Calculated properties

1. V3B2 [P4/mbm], no spin: DFT (r2SCAN) cell volume per atom 9.8 A^3/atom; vs observed: V3B2 (P4/mbm): volume 10.02 Å³/atom (diffraction)
2. CsTmZnSe3 [Cmcm]: r²SCAN+rVV10 cell volume per atom 29.0 A^3/atom; vs observed: volume 29.27 Å³/atom (153 K, diffraction)
3. Eu (europium) [No. 67]: r²SCAN+rVV10 cell volume per atom 41.7 A^3/atom; vs observed: Eu (Im-3m): volume 48.86 Å³/atom (diffraction)
4. CoZn3 [No. 139]: DFT (r2SCAN) cell volume per atom 12.7 A^3/atom
5. PbIn2S4 [No. 12]: DFT (r2SCAN) cell volume per atom 25.1 A^3/atom; vs observed: PbIn2S4 (Pnma): volume 22.13 Å³/atom (diffraction)
6. Zr3NbN4 [No. 221]: DFT (r2SCAN) cell volume per atom 11.7 A^3/atom
7. Y3SnTe2 [No. 15]: r²SCAN+rVV10 cell volume per atom 29.4 A^3/atom
8. PrMnGe [No. 129]: DFT (r2SCAN) cell volume per atom 22.1 A^3/atom
9. Tl2F3 [No. 12]: DFT (r2SCAN) cell volume per atom 19.8 A^3/atom
10. Zn2HfO4 [No. 91]: hybrid DFT (HSE06) cell volume per atom 11.8 A^3/atom
11. VSn2 [No. 70]: DFT-PBEsol cell volume per atom 19.6 A^3/atom; vs observed: volume 20.24 Å³/atom (diffraction)
12. Al2CO [R-3m]: DFT (r2SCAN) cell volume per atom 9.9 A^3/atom
13. Pr3TaO4I6 [No. 176]: r²SCAN+rVV10 cell volume per atom 27.7 A^3/atom
14. Zr16B [No. 164], ISPIN = 1: DFT (r2SCAN) cell volume per atom 22.8 A^3/atom
15. ZrGe2O6 [P-31m]: DFT (r2SCAN) cell volume per atom 10.4 A^3/atom
16. MgZr2In3 [Cmmm]: DFT (r2SCAN) cell volume per atom 21.8 A^3/atom
17. AgAu [No. 166]: r²SCAN+rVV10 cell volume per atom 17.1 A^3/atom
18. Zr2CuGe4 [No. 63]: DFT (r2SCAN) cell volume per atom 17.2 A^3/atom
19. orthorhombic copper(II) sulphide: DFT (r2SCAN) cell volume per atom 16.8 A^3/atom; vs observed: volume 16.71 Å³/atom (8 K, diffraction)
20. K8Li8Pb7AlF48 [C2]: PBE0 cell volume per atom 16.5 A^3/atom
21. ThTi2O6 (thorium titanate) [No. 15]: DFT (r2SCAN) cell volume per atom 12.2 A^3/atom; vs observed: volume 12.11 Å³/atom (diffraction)
22. Gd7LuGa8O24 [Cm]: DFT (r2SCAN) cell volume per atom 11.2 A^3/atom
23. Ca7NiMo8O32 [No. 1]: r²SCANh cell volume per atom 12.7 A^3/atom
24. Y4BBr5 [No. 12]: DFT (r2SCAN) cell volume per atom 27.5 A^3/atom
25. AgGe15Te8Se8 [No. 1]: DFT (r2SCAN) cell volume per atom 26.0 A^3/atom
26. TiNbTc2 [No. 225]: DFT (r2SCAN) cell volume per atom 15.4 A^3/atom
27. HoB [No. 63]: r²SCAN+D4 cell volume per atom 17.7 A^3/atom
28. TmZr2Pd9 [No. 123]: DFT (r2SCAN) cell volume per atom 16.2 A^3/atom
29. BaTe2O6 [Cmcm]: HSE06+D3 cell volume per atom 14.2 A^3/atom
30. TlMg24Al15N32 [No. 1], ISPIN = 1: r²SCANh cell volume per atom 10.9 A^3/atom
31. Dy3Rh8Sb4 [No. 225]: DFT (r2SCAN) cell volume per atom 17.9 A^3/atom
32. Ca6SnO8 [Fm-3m]: DFT (r2SCAN) cell volume per atom 14.4 A^3/atom